Computed values

formula; space group; case; method; remark; result; lab value
SnSi₅(112̄0) slab; No. 156; slab thickness 7.9 Å, H-passivated; GGA-PBE; -; CBM depth below vacuum 3.51 eV; -
NaGdO₂(001) slab; No. 141; film thickness 8.0 Å; GGA-PBE; -; largest atomic spin magnetic moment 6.768 μ_B; -
Mo₃Al₈; No. 12; -; r²SCAN; -; "unit cell dimension a 9.171 Å; b 3.631 Å; unit cell dimension c 10.03 Å"; -
Zn₃CdTe₄; No. 215; -; bond-order (force field); -; "VRH shear modulus G 19.95 GPa; Young's modulus (Voigt–Reuss–Hill average) 52.53 GPa; mixing enthalpy with respect to F4̄3m CdTe and F4̄3m ZnTe 3.573 meV/atom; Poisson's ratio (Voigt–Reuss–Hill average) 0.317; polycrystalline P-wave velocity 3.562 km/s; transverse acoustic velocity v_T in polycrystalline form 1.845 km/s"; -
phenacite-type Ge₃N₄; -; neutral vacancy on the Ge sublattice, 28 atoms per supercell; GGA-PBEsol; -; "mean outward relaxation of the nearest neighbours around the defect 0.009 Å; largest displacement of a host atom 0.262 Å"; -
PtIn₂(111) slab; No. 225; film thickness 11.2 Å; SevenNet-0 (machine-learned potential); -; surface energy γ 0.52 J m⁻²; -
TaW; Cmm2; (010) surface, 9.2 Å film; PET-MAD-S 1.6 (machine-learned potential); -; surface energy γ 2.97 J m⁻²; -
wurtzite HgTe(101̄0) slab; -; film thickness 8.0 Å; HSE; -; calculated energy gap 1.31 eV; bulk HgTe (F-43m): band gap 0 eV (a semimetal, at an unstated temperature)
In2AlGaZn2O8; R3m; -; LDA+U; -; V/N 11.1 A^3/atom; -
BN; No. 156; B-site Zn (site 1 of 2), 1-in-18 doping, with +1% equibiaxial strain parallel to (0001); rev-vdW-DF2; -; "unit cell dimension a 2.536 Å; unit cell dimension c 6.552 Å; mean dopant-site bond length (CN = 3) 1.884 Å; change in average atomic volume 1.126 %"; -
Ga₂TeSe; No. 164; nanosheet, N = 2 layers; PBE+D3(BJ); -; CBM depth below vacuum 4.30 eV; -
YAlO3; R-3c; (11-20) surface, 8.0 Å film; HSE06@PBE; -; calculated minimum direct energy gap 5.505 eV; -
Mg₃ZnSi₄N₈; No. 1; -; PET-OMat-S (machine-learned potential); -; bulk modulus B_0 171 GPa; -
Co3Pd; Imm2; (100) surface, 3.9 Å film; GGA-PBE; -; work function 4.29 eV; -
NaZnAs; No. 129; neutral O interstitial, vs. pure elements, 24 atoms/cell; DFT-LDA; doubtful: it includes the strain energy of another functional's geometry; formation enthalpy -2.05 eV; -
Li2CuVS4; P-42m; -; PET-OMAD-S (machine-learned potential); -; elastic Debye temperature θ_D 208.6 K; -
3R-TaS₂; No. 160; nanosheet, N = 3 layers; DFT-LDA; -; D(E) averaged from about 0.2 eV below to about 0.2 eV above E_F 0.743 states/eV per atom; -
SrCu₂As₂; No. 139; -; DFT-LDA; -; D(E) averaged from about 0.4 eV below to about 0.4 eV above E_F 0.355 states/eV per atom; -
MgZn₂S₂Se(112̄0) slab; No. 156; film thickness 5.9 Å; PBEsol+D3(BJ); -; CBM depth below vacuum 3.46 eV; -
L12 MnNi₃; -; -; GGA-PBE; -; magnetic moment 1.21 μB/atom; saturation moment per atom 1.1 μB (Cu3Au type, 0 K, ordered state)
Fe₂CuNi(110) slab; No. 123; film thickness 3.6 Å; DFT-LDA; -; magnetic moment 1.67 μB/atom; -
Ag₂As₂S₃TeSe₂; No. 8; -; DFT-LDA; -; V/N 22.1 A^3/atom; -
CoAuPb₄(100) slab; No. 97; film thickness 10.3 Å; DFT-LDA; -; work function 4.12 eV; -
MoCoSi(110) slab; No. 216; film thickness 7.8 Å; GGA-PBE; -; CBM depth below vacuum 4.72 eV; -
GeSiO4; Cmmm; (010) surface, 9.2 Å film; DFT-LDA; doubtful: it includes the strain energy of another functional's geometry; surface energy γ 1.62 J m⁻²; -
AlB2-type MgB₂(112̄0) slab; -; film thickness 9.1 Å; DFT-LDA; -; surface energy γ 2.75 J m⁻²; -
Si₄N₄SO; No. 8; -; HSE06@PBE; -; "calculated largest eigenvalue gap in the neighborhood of the Fermi level 6.013 eV; calculated gap between the highest occupied and lowest unoccupied levels 6.013 eV"; -
InAl₄P₃As₂(100) slab; No. 44; film thickness 8.0 Å; r²SCAN; -; calculated energy gap 1.44 eV; -
MgSiN₂; No. 166; -; GGA-PBE; -; V/N 8.6 A^3/atom; -
Hf₄Se₃S₅; No. 8; nanosheet, N = 3 layers; PBE+D3(BJ); -; "mean nearest-neighbour distance 2.568 Å; out-of-plane distance between the outermost atoms 15.12 Å; average spacing between neighboring layers 5.937 Å"; -
ScTi3N4; R-3m; Nb substituting for Ti (site 1 of 2), 8.33% Nb; AM05; -; D(E) averaged from about 0.4 eV below to about 0.4 eV above E_F 0.346 states/eV per atom; -
InAlO3; R3c; (11-20) surface, 7.7 Å film; revPBE+D3(BJ); doubtful: it includes the strain energy of another functional's geometry; surface energy γ 1.77 J m⁻²; -